Computed values

Ga4AuAg5Ca2 (Immm) was studied in PET-MAD-S 1.6 (machine-learned potential), where its average volume per atom equals 19.4 Å3/atom.
Within hybrid DFT (HSE06), B3P2Sb (P3m1) is found to have an average volume per atom of 13.6 Å3/atom.
Au2Pt3 (P-3m1) (+2% biaxial strain in the (11-20) plane) was studied in mBEEF, where its average volume per atom equals 15.9 Å3/atom.
Na3SeF (Pm-3m) was studied in PBEsol+D3, where its average volume per atom equals 17.7 Å3/atom.
RePtTi2 (P4/mmm) was studied in MACE-MPA-0 (machine-learned potential), where its average volume per atom equals 15.2 Å3/atom.
Within SevenNet-0 (machine-learned potential), titanite-type CaGe2O5 (C2/c) (-2% biaxial strain in the (001) plane) is found to have an average volume per atom of 11.5 Å3/atom. In the lab, unstrained CaGe2O5 (P1) shows a volume of 11.28 Å³/atom (diffraction).
Within PET-MAD-S 1.6 (machine-learned potential), HfAg2MgTe4 (I-42m) is found to have an average volume per atom of 33.4 Å3/atom.
Within hybrid DFT (HSE06), TiGeN2O (Cc) is found to have an average volume per atom of 15.3 Å3/atom.